Calculated properties

## MgSO4 (anhydrous magnesium sulfate) [I4_1/amd]
DFT-r2SCAN results
computed bandgap: 6.7 eV

## Nb8Rh [I4/mmm], (1 1 0)-oriented surface, 20.5 Å film
r2SCAN+rVV10 results
computed bandgap: 0.0 eV

## Cs2AgCl [Cmcm], (0 0 1)-oriented surface, 4.9 Å film
HISS results
computed bandgap: 0.8 eV

## RbAuSeS2 [C2/c]
DFT-HSE06 results
computed bandgap: 2.6 eV

## BiAs3 [R-3m], (0001)-oriented surface, 3.7 Å film
v2-sregTM results
computed bandgap: 1.0 eV

## AgHS [Ama2], (1 1 0)-oriented surface, 10.8 Å film
DFT (LDA) results
computed bandgap: 1.5 eV

## HfZr4C4N [I4/mmm], (0 0 1)-oriented surface, 11.6 Å film
DFT-HSE06 results
computed bandgap: 0.0 eV

## BeCdSSe [P3m1], (11-20)-oriented surface, 5.7 Å film
r2SCAN+rVV10 results
computed bandgap: 2.5 eV

## Ir3CuZn4 [I4/mmm], (1 0 0)-oriented surface, 4.2 Å film
DFT-HSE06 results
computed bandgap: 0.0 eV

## CsAu2P [Cmcm]
PBEsol0 results
computed bandgap: 2.3 eV

## FeIrPt6 [I4/mmm], (1 0 0)-oriented surface, 3.9 Å film
HISS results
computed bandgap: 0.0 eV

## Ba6PN2 [C2/m], (0 1 0)-oriented surface, 4.1 Å film
DFT-HSE06 results
computed bandgap: 0.0 eV

## Rb2SrSnTe4 [I-42m], (0 0 1)-oriented surface, 11.9 Å film
EV93 results
computed bandgap: 1.1 eV

## Bi6SeS5Te3 [Cm]
vdW-DF2 results
computed bandgap: 0.7 eV

## HfTi2Te6 [P-31m]
rev-vdW-DF2 results
computed bandgap: 0.0 eV

## Hg3Zn2SeTe4 [Imm2], (010) surface, 8.9 Å film
DFT-HSE06 results
computed bandgap: 1.4 eV

## Fe8N, (101) slab, about 8 Å thick, with Al for the outermost Fe
optPBE-vdW results
computed bandgap: 0.0 eV

## PdNiSn, (010) slab, about 9 Å thick (on the ordered crystal's own axes), with Cu for the outermost Pd
DFT-HSE06 results
computed bandgap: 0.0 eV

## WNi2Ru2 [C2/m]
DFT-r2SCAN results
computed bandgap: 0.0 eV

## ordered Hf0.6Ti0.4Se2 [C2/m], two-dimensional structure, 2 layers
HISS results
computed bandgap: 1.0 eV

## La3ZnN [R-3c], (11-20)-oriented surface, 7.0 Å film
DFT-HSE06 results
computed bandgap: 0.0 eV

## SnGeS3 [P2_1/c]
DFT (LDA) results
computed bandgap: 1.3 eV
measured: band gap 2.23 eV

## ScAu2AgGa2 [P-3m1]
DFT-HSE06 results
computed bandgap: 0.0 eV

## FeCo2 [C2/m], (0 0 1)-oriented surface, 15.8 Å film
DFT-HSE06 results
computed bandgap: 0.0 eV

## Pd2AuSn4 [C2/m]
DFT-HSE06 results
computed bandgap: 0.0 eV

## ScS (scandium monosulphide) [P6_3/mmc]
rev-vdW-DF2 results
computed bandgap: 0.0 eV
measured: ScS (Fm-3m): band gap 0 eV (a metal, no gap)

## Ba4CaZn [P4/mmm], (110) surface, 8.7 Å film
DFT-PBEsol results
computed bandgap: 0.0 eV

## Ba2Pt4InSn [P-3m1], (10-10)-oriented surface, 8.0 Å film
TM results
computed bandgap: 0.0 eV

## TiSn3S8 [P2/m], sheet, 2 layers
HSE06+D3 results
computed bandgap: 1.3 eV

## Pb4CdS5 [Immm], (100) surface, 8.2 Å film
DFT-HSE06 results
remark: doubtful: the cells may differ in a second way, such as a distortion that only some of them made, so their differences needn't come from the stated change
computed bandgap: 2.0 eV

## Y3ScAg2 [P4/mmm], (1 1 0)-oriented surface, 10.1 Å film
HSEsol results
computed bandgap: 0.0 eV

## ordered Ta0.75Nb0.25C [Fmm2]
DFT-HSE06 results
computed bandgap: 0.0 eV